Calculated properties

Crystal & Symmetry & System & Method & Volume [Å³/atom] & experiment \\
\hline
PbZnSe2 & R-3m & - & r2SCAN meta-GGA & 24 & - \\
Bi$_{2}$S$_{3}$ & R$\bar{3}$m, rhombohedral & - & rev-vdW-DF2 & 26 & Bi2S3 (Pnma): volume = 25.36 Å³/atom (diffraction) \\
Zn$_{3}$In$_{2}$S$_{6}$ & P3m1, trigonal & - & DFT-LDA & 20 & volume = 22.29 Å³/atom (diffraction) \\
MoP & P$\bar{6}$m2, hexagonal & uniaxial strain ε = +1.6% along [0001] & DFT (PBE) & 15 & unstrained MoP (P-6m2): volume = 14.35 Å³/atom (diffraction) \\
Hf$_{3}$NbSi$_{8}$ & C222, orthorhombic & - & PET-OMat-S (machine-learned potential) & 16 & - \\
ordered Ga$_{0.5}$Al$_{0.5}$P & R3m, rhombohedral & - & DFT (PBE) & 21 & - \\
PbSiGe6 & Amm2 & - & PET-OMat-S (machine-learned potential) & 26 & - \\
GaS & I4/mcm, tetragonal & external pressure of 2 GPa & r2SCAN meta-GGA & 20 & GaS (P63/mmc) at ambient pressure: volume = 21.57 Å³/atom (diffraction) \\
Lu$_{2}$Sc$_{3}$N$_{5}$ & Immm, orthorhombic & - & DFT (PBEsol) & 12 & - \\
SrGa2 & P6/mmm & - & PET-OMAD-S (machine-learned potential) & 25 & - \\
Pt$_{2}$AuAg & P2/m, monoclinic & biaxially strained by -0.75% in the (001) plane & EAM (force field) & 15 & - \\
BaS$_{2}$ & C2/c, monoclinic & - & DFT (PBEsol) & 28 & volume = 29.04 Å³/atom (diffraction) \\